Cu$_{2}$HgSiSe$_{4}$ (space group I$\bar{4}$) by PBE+D3(BJ) (remark: doubtful: it includes the strain energy of another functional's geometry) => formation energy from the elements -0.18 eV/atom
Ag2In2SeTe3 (space group C2), +2.4% biaxial strain in the (001) plane by PBEsol => lattice parameter along the a axis 14.30 Å, unit-cell parameter b 6.492 Å, cell length c 6.136 Å, volumetric mass density 5.912 g cm⁻³, average nearest-neighbor distance 2.686 Å, minimum distance from Te to its nearest neighbors 2.751 Å
ScBN$_{2}$ (space group R3m) by rSCAN => calculated minimum direct energy gap 3.021 eV
BaLa$_{2}$TiO$_{6}$ (space group R32), at 2 GPa by PET-MAD-S 1.6+D3(BJ) (machine-learned potential) => volume per atom 17.1 Å³/atom
ScInN$_{2}$ (space group P4/mmm), -1.5% uniaxial strain along [100], other dimensions held by mBJ => calculated minimum direct energy gap 2.002 eV
ZrSSe (space group P3m1) by LDA => calculated VBM–CBM gap 0.24 eV; vs observed: ZrSSe (alloy, P-3m1): band gap = 1.32 eV (optical absorption)
Ru2Ir5Co5 (space group P3m1), +1% biaxial strain in the (10-10) plane by PBEsol => density of states within about 0.4 eV of the Fermi energy 1.195 states/eV per atom, spin polarisation in the vicinity of the Fermi level -1.96 %, maximum spin magnetic moment on a single atom 1.675 μ_B, strain energy per atom 4.583 meV/atom, average in-plane stress (σ$_{xx}$ + σ$_{yy}$)/2 (tensile > 0) 5.532 GPa
W$_{3}$Co$_{3}$Ge$_{2}$Si (space group P$\bar{6}$2m) by LDA => net spin moment 0.03 μB per atom
ZrSi$_{2}$N$_{4}$ (space group P2$_{1}$/m) by PBE0@PBE => calculated VBM–CBM gap 3.99 eV
copper gallium sulfide (CuGaS$_{2}$) (space group P3m1) by PBEsol => density of states within about 0.2 eV of the Fermi energy 0.102 states/eV per atom
CoPd$_{2}$Ni (space group P2/m) by optB88-vdW => density of states within about 0.2 eV of the Fermi energy 1.348 states/eV per atom, mean carrier speed at the Fermi energy 2.478 10⁵ m/s, spin polarisation in the vicinity of the Fermi level -78.23 %, maximum spin magnetic moment on a single atom 1.889 μ_B
SnGePb$_{6}$ (space group P$\bar{4}$2m) by PBE => volume per atom 40.3 Å³/atom
ScCu2GaO4 (space group P-3m1) by PBE => calculated VBM–CBM gap 0.88 eV
La$_{3}$FeAl$_{2}$O$_{9}$ (space group P4/mmm), +1.5% uniaxial strain along [001] by CHGNet 0.3.0 (machine-learned potential) => volume per atom 11.6 Å³/atom
TiGeSi$_{2}$O$_{8}$ (space group P3m1), at 20 GPa by r²SCAN => reciprocal of the direction-averaged inverse hole effective mass 1.710 m_0
Hf2CoPt2Si4 (space group Imm2), on the lattice of Hf2CoNi2Si4 by PBE => density of states within about 0.2 eV of the Fermi energy 0.506 states/eV per atom